First-principles data

CdIn₂GeO₆ (P-6m2), under 10 GPa pressure by DFT (PBE) → unit-cell parameter a 3.482 Å, lattice constant c 12.07 Å, density 6.692 g/cm^3, average nearest-neighbor distance 1.984 Å, minimum first-shell coordination distance d_min of Ge 1.778 Å, distance from Ge to its farthest first-shell neighbor 2.010 Å
PbZnS2 (R-3m), -1.5% biaxial strain in the (0001) plane by AM05 → CBM effective mass 0.28 m₀
ZrSn₂S₆, 2D sheet, using the ZrSn₂Se₆ cell parameters by WC → calculated bandgap 0.96 eV
Fe₃Co₅ (Pmm2), +1.5% axial strain in the [001] direction by DFT (PBE) → electronic density of states near the Fermi level (within about 0.2 eV) 0.868 states/eV per atom, spin polarisation near the Fermi level -64.44 %, largest local spin magnetic moment μ_spin 2.759 μ_B, E_strain 2.106 meV atom⁻¹, axial stress under uniaxial loading (tensile positive) 4.060 GPa
TiCd (P4/nmm) by WC (remark: doubtful) → average electron speed at the Fermi level 3.592 10⁵ m/s
AgCuBr₂ (R3m) by DFT (PBE) → atomic volume 27.0 Å^3/atom
In₈TeSSe₆ (R3m), ε_biax = -1% in the (0001) plane by PBE+D3 → calculated smallest valence-to-conduction band gap at the same k-point 0.497 eV
anatase-type zirconium(IV) oxide, -1.5% axial strain in the [001] direction by DFT (PBEsol) (remark: without LO-TO splitting) → maximum zone-center phonon frequency (no LO-TO splitting) 609 cm^-1; vs experiment: unstrained ZrO2 (monoclinic, P21/c): highest zone-centre phonon 757 cm⁻¹ (highest Raman-active mode, Raman spectroscopy)
Cs2HgF4 (I4/mmm), +1.5% biaxial strain in the (001) plane by DFT-LDA → atomic volume 21.0 Å^3/atom
demicheleite-(Br) (BiSBr) (Pnma) by r2SCAN+D3(BJ) → calculated bandgap 2.29 eV; vs experiment: optical gap 1.96 eV (optical absorption)
Sc2O3 (C2/m) by rigid-ion Morse (force field) → atomic volume 12.2 Å^3/atom; vs experiment: Sc2O3 (Ia-3): volume 11.80 Å³/atom (diffraction)
LaZn2 (P6/mmm), +1.5% shear strain between [1-100] and [0001] by WC → calculated bandgap 0.00 eV
Cr₃Hf₂ZrN₆ (Amm2), under 4 GPa pressure by rSCAN → calculated bandgap 0.00 eV
Fe5B2Si (I4/mcm) by DFT (PBE) → atomic volume 9.8 Å^3/atom
TaNb₃N₄ (P3m1) by MACE-MPA-0 (machine-learned potential) → B_0 222 GPa
Tl2BrI (P4/mmm) by DFT (PBE) → E_form -0.84 eV per atom